1. monoclinic B2NP (Cm, No. 8), +1.5% (001) biaxial strain: DFT-PBEsol electron effective mass m* 0.45 m_e
2. tetragonal Cd2SSe (P-4m2, No. 115), -1.2% (001) biaxial strain: DFT-PBE ε_⊥ (normal to the (001) plane) 1.657 %
3. La2FeAlO6 (R-3), +1.5% biaxial strain in the (0001) plane, other dimensions held: DFT-PBE (remark: not the ground state) mean nearest-neighbour distance 2.057 Å, minimum distance from Al to its nearest neighbors 1.946 Å, distance from aluminum to the furthest atom in its first coordination sphere 1.946 Å
4. 2H-SiC (P63mc), at 15 GPa: DFT-HSE06 calculated direct band gap 5.225 eV; vs experimental value: SiC (3C, F-43m) at ambient pressure: smallest direct gap 6.0 eV (298 K)
5. orthorhombic PdNiSn2 (Pmn21, No. 31): MACE-MPA-0 (machine-learned potential) shear modulus (VRH average) 29.01 GPa, Young's modulus (Voigt–Reuss–Hill average) 78.11 GPa
6. trigonal SiSn (P3m1, No. 156), -0.5% (0001) biaxial strain: DFT-HSE06 calculated E_gap 0.8 eV
7. Ge3S2Se (P-3m1): DFT-PBE heat of formation -0.2 eV per atom
8. wurtzite InP (P63mc): DFT (LDA) calculated E_gap 0.3 eV; vs experimental value: InP (P63mc): band gap 1.42 eV (nanostructure, 300 K, photoluminescence)
9. monoclinic WTi3Si2Ge2 (Pm, No. 6), -1.2% (001) biaxial strain: DFT-r2SCAN cell length a 4.871 Å, lattice constant b 3.019 Å, unit-cell edge length c 8.233 Å, crystallographic density D_x 7.253 g cm⁻³, mean nearest-neighbour distance 2.635 Å, minimum distance from Ti to its nearest neighbors 2.639 Å
10. trigonal CdHgS2 (P3m1, No. 156): PET-OMat-S+D3(BJ) (machine-learned potential) single-crystal elastic constant C44 13.52 GPa, Poisson's ratio (Voigt–Reuss–Hill average) 0.377, longitudinal sound velocity v_l (polycrystalline) 3.557 km s⁻¹, transverse sound velocity v_t of the polycrystalline aggregate 1.581 km s⁻¹, Debye temperature (elastic) 180.2 K
11. tetragonal GaAlSb2 (P-4m2, No. 115): MS2 volume per atom 29 Å3/atom
12. monoclinic Cd4SSe2Te (Pm, No. 6): HSE06@PBE calculated E_gap 1.0 eV
13. WMoN2 (P-3m1), +3% shear strain between [0001] and [1-100]: PW91 near-Fermi-level density of states (DOS, window half-width ≈ 0.2 eV) 0.455 states/eV per atom, mean Fermi speed 7.100 10⁵ m/s
14. rhombohedral Sb2Te3 (R-3m, No. 166): DFT-r2SCAN (remark: doubtful: it includes the strain energy of another functional's geometry) heat of formation -0.1 eV per atom; vs experimental value: formation enthalpy -0.117 eV/atom (rhombohedral, 298 K)
15. orthorhombic WTaAg2 (Imm2, No. 44): DFT-PBEsol volume per atom 17 Å3/atom
16. rutile VO2 (P42/mnm, No. 136): PBE+D2 (remark: doubtful: it includes the strain energy of another functional's geometry) heat of formation -2.4 eV per atom; vs experimental value: formation enthalpy -713 kJ/mol, or -2.46 eV/atom (tetragonal)
17. GaAl2N3 (Cm), +3.6% biaxial strain in the (001) plane, other dimensions held: DFT-PBE harmonic mean of the directional hole effective masses 0.598 m_e, E_strain 36.72 meV/atom, average of the two in-plane principal stresses (tension taken as positive) 13.77 GPa
18. orthorhombic W2MoSi6 (C222, No. 21), +1% (100) biaxial strain: PET-OMAD-S (machine-learned potential) E_strain 3.796 meV/atom, average of the two in-plane principal stresses (tension taken as positive) 4.445 GPa
19. rhombohedral AlInN2 (R3m, No. 160), -1% (0001) biaxial strain: DFT-PBEsol E_strain 2.862 meV/atom, average of the two in-plane principal stresses (tension taken as positive) -3.458 GPa
20. MnPt2CoB2 (Cm): DFT (LDA) near-Fermi-level density of states (DOS, window half-width ≈ 0.2 eV) 0.772 states/eV per atom, spin polarisation near the Fermi level -21.12 %, maximum site-projected spin moment 2.568 Bohr magnetons
21. trigonal Mg3Cd2Zn3O8 (P3m1, No. 156), uniaxial strain ε = +1.5% along [1-100]: DFT-PBE electron effective mass m* 0.19 m_e
22. monoclinic Pd3PtGe2Si2 (Pm, No. 6): vdW-DF (remark: doubtful: it includes the strain energy of another functional's geometry) heat of formation -0.3 eV per atom
23. hexagonal TaWAs2Cl2 (P-6m2, No. 187), P = 8 GPa: PBE+D3(BJ) calculated E_gap 0.0 eV
24. orthorhombic Ca3PSb (Pmm2, No. 25): DFT-PBEsol volume per atom 34 Å3/atom